First-principles data

Crystal	Space group	Case	Method	Volume [A^3/atom]	measured
orthorhombic Co3Ni3Cu2	Pmn2_1	-	MACE-MPA-0 (machine-learned potential)	11.1	-
tetragonal NbRh2Fe	P4/mmm	-	PBEsol	14.2	-
Cd6S5Te	R3	-	r2SCAN	26.9	-
tetragonal LiYO2	-	-	PBEsol	12.5	LiYO2 (P21/c): volume 12.87 Å³/atom (diffraction)
Rh4Co5	I4/mmm	-	r2SCAN	12.5	-
cubic MnFe15	Pm-3m	-	SevenNet-l3i5 (machine-learned potential)	11.5	-
cubic Ru6CoNi	Pm-3	-	PBEsol	12.9	-
sodalite-type Sr4Al6O12Te	-	-	r2SCAN	18.0	-
PtBr2	Pa-3	-	BEEF-vdW	23.8	-
Hf3PtCu2Zn3	P-62m	-	r2SCAN	16.2	-
cubic Ba2InBiO6	Fm-3m	-	PBEsol	15.1	-
Hf3Ti3GeSi2	P-62m	-	PBEsol	16.9	-
triclinic C30H12O4	P-1	under 8 GPa pressure	r²SCAN+D3(BJ)	7.5	C30H12O4 (P-1) at ambient pressure: volume 9.64 Å³/atom (100 K, diffraction)
Zr2SnC MAX phase	P63/mmc	-	HSE06	17.9	-
ZrTaNb	P3m1	-	TPSS	19.3	-
rhombohedral B5AlN4P2	R3	under biaxial strain of +0.5% in the (0001) plane	PET-MAD-S 1.6 (machine-learned potential)	9.0	-
NaRuS2	P-3m1	-	r2SCAN	17.7	-
PtIrCu2Al2	Fmm2	-	r²SCAN+SOC	14.3	-
SrRuCoO6	P-31m	-	PBEsol	12.8	-
tetragonal Pt2NiGa	P4/mmm	-	PET-OMat-S (machine-learned potential)	14.1	-
rhombohedral C12H12CrO6	R3	-	LDA	9.0	volume 10.30 Å³/atom (293 K, diffraction)
V3Pd	Pm-3m	-	AM05	13.5	V3Pd (Pm-3n): volume 13.96 Å³/atom (diffraction)
tetragonal Hf4CuAg3Ge8	I-42m	-	r2SCAN	17.3	-
C6H7N3OS	P21/c	at 2 GPa	HSE06+D3	9.3	C6H7N3OS (P21/c) at ambient pressure: volume 10.95 Å³/atom (293 K, diffraction)